DFT results

| compound | symmetry | case | experiment | theory | remark | highest optical phonon frequency at Γ [cm⁻¹] |
|---|---|---|---|---|---|---|
| orthorhombic AlPt2Sc3 | Immm | - | - | PBEsol | without LO-TO splitting | 363 |
| Sr4MgSe5 | R-3m | - | - | PET-OMAD-S (machine-learned potential) | without LO-TO splitting | 253 |
| 9R-BaRuO3 | R-3m | +3.6% shear strain between [1-100] and [11-20] | unstrained BaRuO3 (9-layer polytype, R-3m): highest zone-centre phonon 625 cm⁻¹ (single crystal, 300 K, Raman scattering) | PET-OMat-S (machine-learned potential) | without LO-TO splitting | 603 |
| Y3PdAl3Si2 | P-62m | - | - | HSE06 | without LO-TO splitting | 324 |
| tetragonal SnPdBaSi2 | I4mm | - | - | r²SCAN | without LO-TO splitting | 279 |
| cubic AgBa4 | Pm-3m | - | - | PBEsol | without LO-TO splitting | 113 |
| tetragonal CdLaAsO | P4/nmm | with the lattice vectors of LaZnAsO | - | r²SCAN | without LO-TO splitting | 430 |
| monoclinic Na2K2GeO4 | C2/m | - | - | PBEsol | without LO-TO splitting | 524 |
| rhombohedral AlS | R-3m | - | - | HSE06+D3(BJ) | without LO-TO splitting | 519 |
| B2 AlNi | - | - | - | r²SCAN | without LO-TO splitting | 311 |
| cubic YLa3O | Pm-3m | - | - | MACE-MPA-0 (machine-learned potential) | without LO-TO splitting | 263 |
| hexagonal Te2Se | P63mc | +3% axial strain in the [1-100] direction | - | r2SCAN+D3(BJ) | without LO-TO splitting | 197 |
| tetragonal Nb3Ta2Zr | P4/mmm | - | - | PBEsol | without LO-TO splitting | 191 |
| orthorhombic Al4Ni2IrRh | Pmm2 | - | - | PBEsol | without LO-TO splitting | 368 |
| monoclinic Ca5SrS6 | C2/m | - | - | r²SCAN | without LO-TO splitting | 272 |
| orthorhombic BaSi2 | - | under biaxial strain of +0.8% in the (010) plane | BaSi2 (orthorhombic, Pnma): highest zone-centre phonon 486 cm⁻¹ (film, Raman microscopy) | r²SCAN | without LO-TO splitting | 504 |
| purple plague (AuAl2) | Fm-3m | +2.4% biaxial strain in the (001) plane, other dimensions held | - | r²SCAN | without LO-TO splitting | 250 |
| K2NiF4-type MnRb2F4 | - | - | - | AM05 | not the ground state; without LO-TO splitting | 347 |
| γ-CuI | F-43m | pressure: 2 GPa | CuI (zinc blende (gamma), F-43m) at ambient pressure: highest zone-centre phonon 133.3 cm⁻¹ (single crystal, 10 K, first-order Raman scattering) | PET-OMAD-S (machine-learned potential) | without LO-TO splitting | 159 |
| tetragonal InCu2Ta2 | I4/mmm | - | - | PBEsol | without LO-TO splitting | 176 |
| tetragonal AlNb2Sc | P4/mmm | - | - | PBEsol | without LO-TO splitting | 343 |
| SnSe2O6 | P21/c | - | - | PBEsol | without LO-TO splitting | 849 |
| rhombohedral ordered ZnSe0.75Te0.25 | R3m | - | - | LDA | without LO-TO splitting | 245 |
| monoclinic NbCuO3 | C2/m | under biaxial strain of +0.8% in the (001) plane | - | PBEsol | without LO-TO splitting | 881 |